[B3LYP] wurtzite gallium(III) arsenide (P6_3mc), uniaxial [0001] strain of +1.2%: calculated smallest direct gap = 1.528 eV; vs experimental value: unstrained GaAs (zincblende, F-43m): band gap = 1.4 eV
[HSE06+D3(BJ)] Ga3InTeSe3 (P3m1), at 6 GPa: calculated smallest direct gap = 0.685 eV
[DFT-PBEsol] Rb2SeCl3I3 (R3m), at 6 GPa: calculated smallest direct gap = 0.819 eV
[SCAN] rubidium fluoride (F-43m): calculated smallest direct gap = 5.574 eV; vs experimental value: RbF (Fm-3m): band gap = 10.3 eV